First-principles data

We ran r²SCAN on Si2GeSn (P-4m2) (+1% biaxial strain in the (110) plane, other dimensions held) and found that its calculated VBM–CBM gap is 0.31 eV.

We ran GGA-PBEsol on Cd2SeTe (P-4m2) (-2.4% biaxial strain in the (001) plane) and found that its lowest optical phonon frequency at Γ (imaginary shown as negative) is 29.86 cm^-1.

We ran r²SCAN on δ-HfN and found that its compression modulus is 292 GPa. Experimentally, it has a bulk modulus of 260 GPa.

We ran optB88-vdW on MoSTe (R3m) (-2.4% biaxial strain in the (0001) plane) and found that its lowest optical phonon frequency at Γ (imaginary shown as negative) is 157.7 cm^-1.

When Ti2InN (P63/mmc) (-1.5% uniaxial strain along [11-20]) is calculated with GGA-PBEsol, the near-Fermi-level density of states (DOS, window half-width ≈ 0.2 eV) is 0.523 states/eV per atom, the elastic strain energy is 2.213 meV per atom and the uniaxial stress (+ tensile, − compressive) is -3.466 GPa.

We ran GGA-PBEsol on ZnPbSe2 (#160) and found that its calculated VBM–CBM gap is 0.50 eV.

When La2Li2Si3O10 (#139) is calculated with r²SCAN, the theoretical density is 5.056 g/cm³, the mean nearest-neighbour (NN) spacing is 1.834 Å, the lattice parameter along the a axis is 3.506 Å, the length of lattice vector c is 28.64 Å and the average of the 5 shortest interatomic distances from the Li site is 2.363 Å.

We ran SevenNet-0+D3(BJ) (machine-learned potential) on InCuGeSe4 (#82) (biaxially strained by -1% in the (001) plane) and found that its cell volume per atom is 24.6 Å^3/atom.

We ran GFN1-xTB (tight binding) on 2H-WSSe (P63mc) (remark: doubtful: it relaxed to a cell whose proportions differ from the given one's by over 8%; without LO-TO splitting) and found that its maximum zone-center phonon frequency (no LO-TO splitting) is 419 cm^-1. In experiments on WSSe (P3m1), the highest zone-centre phonon is 422 cm⁻¹ (film, 1 layer, 10 K, Raman).

When SiCO4 (#20) (at a pressure of 15 GPa) is calculated with GGA-PBE, the hole eff. mass (directional harmonic avg.) is 1.692 m_0.

When a two-dimensional (2D) nanosheet of RhO2 (biaxially strained in plane by +2%) is calculated with PET-OMat-S (machine-learned potential), the lowest optical phonon frequency at Γ (imaginary shown as negative) is 444.1 cm^-1.

When Ni6Si2Ge (#174) is calculated with PET-OMat-S (machine-learned potential), the cell volume per atom is 11.4 Å^3/atom.

We ran GGA-PBEsol on SbInNi2O6 (R3) (+2% biaxial strain in the (0001) plane) and found that its cell volume per atom is 11.1 Å^3/atom.

When Al3BiO6 (#146) is calculated with r²SCAN, the electron effective mass is 0.63 m_0.

We ran SevenNet-l3i5 (machine-learned potential) on Zr3SrBa2O9 (#164) and found that its compression modulus is 150 GPa.

When hexagonal LaH3O3 (lattice fixed to that of PrH3O3) is calculated with HSEsol, the calculated VBM–CBM gap is 5.37 eV.